First-principles data

r2SCAN meta-GGA predicts that NaAuCd in Pnma has a mean atomic volume of 22.8 Å^3/atom.
r2SCAN+rVV10 gives BaRhSi in P4/nmm a mean atomic volume of 27.9 Å^3/atom.
r2SCAN meta-GGA predicts that Fe3V2O8 in C2/m has a ΔH$_{f}$ of -2.05 eV atom⁻¹.
r2SCAN+U predicts that LiNiScV$_{2}$O$_{8}$ in Cm (element: Li) has a mean binding energy of lithium in the compound of 4.67 eV atom⁻¹, a V$_{avg}$ for 100% Li extraction of 4.67 V, a volume change upon lithium uptake relative to the lithium-free structure of 4.8 %, an energy of the fully Li-extracted structure relative to competing phases of 78 meV per atom and a voltage averaged over the extraction of all lithium of 4.67 V.
r2SCAN meta-GGA gives Cs2ThI3Cl3 in R3 a density of 4.00 g/cm3, a decomposition energy ΔE$_{d}$ (compound minus competing phases) of 13 meV per atom and a cohesion energy of 3.72 eV atom⁻¹.
r2SCAN meta-GGA gives CsTl$_{2}$CrTe$_{3}$ in P1 (remark: the magnetic order is undecided) a largest atomic magnetic moment of 3.26 Bohr magnetons, a magnetisation μ$_{0M}$ of 0.14 T and an energy change from FM to the most stable non-FM ordering of 1 meV per magnetic atom.
DFT (PBE) gives HfFe$_{4}$Si$_{3}$ in R$\bar{3}$m a mean atomic volume of 11.7 Å^3/atom.
r2SCAN meta-GGA predicts that Mo$_{2}$Mn$_{4}$InAl in R$\bar{3}$m has a theoretical band-gap energy of 0.00 eV.
r2SCAN meta-GGA gives ZnIn2Se4 in I-4 a density of 5.27 g/cm3, a decomposition energy ΔE$_{d}$ (compound minus competing phases) of -20 meV per atom and a cohesion energy of 3.10 eV atom⁻¹. When it is measured, the density is 5.44 g/cm³ (defect chalcopyrite).
a study of an altermagnet's splitting in HSE06 (with r2SCAN+U's k-mesh correction) predicts that hausmannite (manganomanganic oxide) has an average altermagnetic spin splitting (HSE06) of 0.037 eV.
HSE06 hybrid DFT predicts that GaHfTaO$_{6}$ in P312 has a theoretical band-gap energy of 4.74 eV.
r2SCAN meta-GGA gives K$_{2}$Pb$_{2}$Ge$_{2}$O$_{7}$ in P$\bar{3}$ a net magnetic moment μ of 0.00 Bohr magnetons per atom.
r2SCAN+rVV10 gives K$_{3}$Li$_{2}$Be$_{6}$F$_{17}$ in R$\bar{3}$ a ΔH$_{f}$ of -3.37 eV atom⁻¹.
r2SCAN+rVV10 predicts that NiMnI2 in P3m1 has a theoretical band-gap energy of 1.29 eV.
r2SCAN meta-GGA predicts that defect chalcopyrite mercury selenogallate in I$\bar{4}$ has a net magnetic moment μ of 0.00 Bohr magnetons per atom.
DFT (PBE) predicts that LiMgSn in P-6m2 has a density of 3.54 g/cm3, a decomposition energy ΔE$_{d}$ (compound minus competing phases) of 120 meV per atom, a cohesion energy of 2.27 eV atom⁻¹ and a density of states at the Fermi energy of 0.36 per eV per atom.
r2SCAN+rVV10 predicts that KBeGaAs$_{2}$ in I$\bar{4}$m2 has a mean atomic volume of 21.6 Å^3/atom.
HSEsol gives Cu$_{2}$MgHfTe$_{4}$ in Cmm2 a mean atomic volume of 24.1 Å^3/atom.
HSE06 hybrid DFT predicts that Y2MgGeO6 in P21/c has a theoretical minimum direct energy gap of 6.72 eV.
r2SCAN meta-GGA predicts that Er$_{2}$RhPtH in P4/mmm has a density of 12.78 g/cm3 and a density of states at the Fermi energy of 0.386 per eV per atom.
r2SCAN+rVV10 predicts that BaTcO$_{3}$Cl$_{3}$ in P31c has a density of 3.49 g/cm3, a decomposition energy ΔE$_{d}$ (compound minus competing phases) of 57 meV per atom and a cohesion energy of 4.54 eV atom⁻¹.
DFT (PBE) gives ZrReAl in Cmcm a theoretical band-gap energy of 0.00 eV.
r2SCAN meta-GGA gives calcium gold nitride (Ca3AuN) in Pm-3m, No. 221 a density of 4.96 g/cm3, a decomposition energy ΔE$_{d}$ (compound minus competing phases) of 32 meV per atom, a cohesion energy of 3.74 eV atom⁻¹ and a density of states at the Fermi energy of 0.49 per eV per atom.
r2SCAN meta-GGA predicts that RbCrI$_{3}$ in P$\bar{1}$ has a mean atomic volume of 42.5 Å^3/atom. As measured, RbCrI3 (C2) has a volume of 37.65 Å³/atom (diffraction).